Simulation summary

Within WC, MnCoIrSn [Pmmm] is found to have a magnetization M of 1.13 μ_B/atom. Within rev-vdW-DF2, CdI2-type HfTe2 is found to have a lowest optical phonon frequency at Γ (imaginary shown as negative) of 87.66 cm-1. MgTa2O6 [C2/m] was studied in PBEsol, where its Debye temperature Θ_D from the average sound velocity equals 373.3 K. Si5C [P3m1] (under an applied pressure of 2 GPa) was studied in PBEsol, where its lowest optical phonon frequency at Γ (imaginary shown as negative) equals 92.27 cm-1. Within LDA, V3GaO8 [Cm] (under uniaxial strain of -1.2% in the [010] direction) is found to have a magnetization M of 0.17 μ_B/atom. CsMg2Cd2P3 [P4mm] was studied in PBEsol, where its formation enthalpy equals -0.42 eV atom⁻¹. Within LC-ωPBE, Ag2Pb2S3 [C2/m] (same cell size and shape as Na2Pb2S3) is found to have a calculated minimum direct band gap of 5.963 eV. TiVP [Pmmn] was studied in PBEsol, where its longitudinal sound speed in the polycrystalline material equals 7.500 km s⁻¹, its polycrystalline shear wave velocity equals 3.899 km s⁻¹ and its Debye temperature Θ_D from the average sound velocity equals 549.1 K. Within PBEsol, B2Al4P3As3 [P3m1] is found to have a B_0 of 89 GPa. NaLi2AgHfS4 [P-42m] was studied in PBEsol, where its cell volume per atom equals 23.9 A^3/atom. Within PBEsol, half-Heusler TiCoSb ((001) biaxial strain, ε = +1.6%) is found to have a ρ_calc of 7.544 g/cm³, an avg. NN distance r_NN of 2.538 angstrom, a shortest bond length from Ti to its first coordination sphere of 2.538 angstrom, a largest Ti–ligand distance in the first coordination shell of 2.538 angstrom and an ε_zz (z normal to the (001) plane) of -0.979 %. BaCaAs2 [P-6m2] (under uniaxial strain of +1% in the [1-100] direction) was studied in LDA, where its cell volume per atom equals 29.5 A^3/atom. ScNi5 [Cmmm] was studied in r2SCAN, where its density of states within about 0.2 eV of the Fermi energy equals 0.784 states/eV per atom, its spin polarization P close to the Fermi level equals -56.67 % and its maximum spin magnetic moment on a single atom equals 0.583 μ_B. hexagonal ZnSe was studied in PBEsol, where its cell volume per atom equals 22.3 A^3/atom. As measured, ZnSe (P63mc) has a volume of 22.39 Å³/atom (diffraction). Within PBEsol, BaMgO2 [P4/nmm] is found to have a calculated electronic band gap of 2.67 eV. InNbF6 [Fm-3m] was studied in GW (G₀W₀@HSE06), where its calculated minimum direct band gap equals 7.787 eV. Within GAM, MgZrNi2 [P4/mmm] is found to have a cell volume per atom of 16.0 A^3/atom. Within r2SCAN, YAuInAl4 [P4/mmm] (same cell size and shape as YRhInAl4) is found to have a room-temperature resistivity of 20.7 μΩ cm. Within r2SCAN, GaO [Immm] is found to have a lowest optical phonon frequency at Γ (imaginary shown as negative) of 155.8 cm-1, a κ_l,avg (300 K) of 16.68 W/mK and a mean κ_lat of the monoisotopic crystal at T = 300 K of 16.79 W/mK. Within rVV10, Se2F [C2/m] is found to have a B_0 of 49 GPa. Within HSE06+BSE, GeIBr2 [C2/m] is found to have a lowest direct exciton binding energy of 1.372 eV and an E_opt (first bright exciton) of 2.524 eV. CaRhNi [Imma] was studied in PBEsol, where its longitudinal sound speed in the polycrystalline material equals 5.344 km s⁻¹, its polycrystalline shear wave velocity equals 2.850 km s⁻¹ and its Debye temperature Θ_D from the average sound velocity equals 376.8 K. Within r²SCAN+rVV10, P2S [P21/m] is found to have a cell volume per atom of 19.8 A^3/atom. Within SevenNet-l3i5 (machine-learned potential), Ba2AgGa [R3m] is found to have a lowest optical phonon frequency at Γ (imaginary shown as negative) of 15.45 cm-1.